Crystal  Space group  Case  Theory  Remark  Result  measured
PbSnO2  R3m  -  PET-MAD-S 1.6 (machine-learned potential)  -  volume 19 Å³/atom  -
AlPN2  Amm2  -  PET-OMAD-S (machine-learned potential)  doubtful: it includes the strain energy of another functional's geometry  energy of formation -0.2 eV/atom  -
orthorhombic O4 Ti1 V1  Cmmm, no. 65  -  r²SCAN  doubtful: it includes the strain energy of another functional's geometry  energy of formation -2.9 eV/atom  -
orthorhombic Co1 Mn1 Ni6  Pmm2, no. 25  -  PBE  doubtful: it includes the strain energy of another functional's geometry  energy of formation 0.0 eV/atom  -
orthorhombic Al1 Ga1 In1 P3  Imm2, no. 44  biaxial ε_∥ = +1%, (001) plane  PBE0@PBE  -  theoretical band gap 2.7 eV  -
monoclinic As2 Mn1 Ni1 S6  C2, no. 5  -  rev-vdW-DF2  -  net moment 0.1 μB/atom  -
Bi2 Ge1 Te4  -  atomically thin sheet  LDA  -  theoretical smallest direct gap 0.657 eV  -
rhombohedral Ag3 As1 Se3  R3c, no. 161  biaxial ε_∥ = -1%, (0001) plane  PBE  -  volume 25 Å³/atom  unstrained Ag3 As1 Se3 (R3c): volume 23.06 Å³/atom (diffraction)
Ga3PAs2  P3m1  +1.5% shear strain between [0001] and [1-100]  PBE  -  hole mass (harmonic mean over directions) 0.089 m_e; energy relative to the unstrained cell 0.620 meV/atom; shear stress 0.579 GPa  -
hexagonal As4 Sn3  P63/m, no. 176  -  r²SCAN  -  energy of formation 0.1 eV/atom  -
rock-salt HgTe  -  initial symmetry R-3m  PBEsol  -  volume 27 Å³/atom  HgTe (F-43m): volume 33.50 Å³/atom (diffraction)
Mo2S3Se  P3m1  +2.4% uniaxial strain along [1-100]  PET-MAD-S 1.6+D3(BJ) (machine-learned potential)  -  energy relative to the unstrained cell 6.308 meV/atom; uniaxial stress, positive in tension 4.498 GPa  -
monoclinic N3 Nb2 Ta1  P21/m, no. 11  under uniaxial strain of +2% in the [001] direction  r²SCAN  -  density of states within about 0.4 eV of the Fermi level 0.402 states/eV per atom; energy relative to the unstrained cell 0.528 meV/atom; uniaxial stress, positive in tension 0.165 GPa  -
ScInGa2O6  P3m1  -  PET-OMat-S+D3(BJ) (machine-learned potential)  -  volume 12 Å³/atom  -
hcp Ag  P63/mmc  -1% uniaxial strain along [0001]  PBE  without LO-TO splitting  top optical phonon 165 cm-1  -
cubic In4 P1 Sb3  P-43m, no. 215  -  MACE-MPA-0+D3(BJ) (machine-learned potential)  -  volume 32 Å³/atom  -
Y3InGa2N6  P3m1  -  optB88-vdW  doubtful: it includes the strain energy of another functional's geometry  energy of formation -1.1 eV/atom  -
tetragonal Cd4 Pb1 S5  I4/mmm, no. 139  -  PET-MAD-S 1.6 (machine-learned potential)  -  elastic constant C44 30.01 GPa; Poisson's ratio (Hill average) 0.296; longitudinal speed of sound in a polycrystal 4.246 km/s; transverse speed of sound in a polycrystal 2.284 km/s; elastic Debye temperature 272.8 K  -
trigonal C1 Mo1 N1 Zr1  P3m1, no. 156  -  SevenNet-l3i5 (machine-learned potential)  -  shear modulus (Hill average) 72.87 GPa; Young's modulus (Hill average) 201.6 GPa; elastic constant C11 366.8 GPa; elastic constant C12 196.4 GPa; elastic constant C13 283.4 GPa; elastic constant C33 389.2 GPa  -
Zn3SSe2  P3m1  +0.5% uniaxial strain along [1-100]  PBEsol  -  lowest optical phonon at the zone centre (negative if imaginary) 47.82 cm⁻¹; mean electronic relative permittivity 6.982; long-wavelength refractive index (mean over directions) 2.642  -
tetragonal Ge1 O4 Zr1  I-4m2, no. 119  biaxial ε_∥ = +4.5%, (110) plane  GW (G0W0 from PBE)  -  theoretical smallest direct gap 4.585 eV  -
fluorite-type NiSi2  -  -  PBE  -  bulk modulus 144 GPa  -
orthorhombic NbPO5  Pnma  -  LDA  doubtful: it includes the strain energy of another functional's geometry  energy of formation -2.8 eV/atom  -
tetragonal Cu1 Ga1 O2  I4mm, no. 107  under 4 GPa  r2SCAN+D3(BJ)-ATM  doubtful: the average over energy may be far from the value at the Fermi level itself, and can even change the other way  density of states within about 0.2 eV of the Fermi level 0.425 states/eV per atom  -
tetragonal Al1 Fe2 Mn1  I4/mmm, no. 139  biaxial ε_∥ = +1.5%, (100) plane  r²SCAN  doubtful  highest zone-centre vibration of the computed cell 382.7 cm⁻¹; mean in-plane stress, positive in tension -6.765 GPa  -
rutile (TiO2)  -  under biaxial strain of +3% in the (001) plane, other dimensions fixed  PBE  doubtful  mean electron mass 0.88 m_e  unstrained TiO2 (anatase, I41/amd): electron mass 1 m_e (smallest effective mass, slightly oxygen-deficient)
hexagonal Al1 C1 Nb1 Ti1  P-6m2, no. 187  -  rev-vdW-DF2  -  energy of formation -0.7 eV/atom  -
Ga1 In1 Se1 Te1  -  atomically thin sheet, ε_biax = +1.2% in plane  PBEsol  doubtful  electron affinity 4.6 eV  -
trigonal C5 Si4 Sn1  P3m1, no. 156  -  PBEsol  -  hole mass (harmonic mean over directions) 0.600 m_e  -
CeAgCuGe2  I-4m2  +1% biaxial strain in the (001) plane  PBE  -  net moment 0.1 μB/atom  -
monoclinic Co2 Ge1 Si1  P21, no. 4  sheared by +1.5% between the [001] and [010] axes  MACE-MPA-0 (machine-learned potential)  -  energy relative to the unstrained cell 0.896 meV/atom; shear stress 1.659 GPa  -
rhombohedral Ga1 N5 Sc4  R-3m, no. 166  -  SCAN  -  theoretical smallest direct gap 1.737 eV  -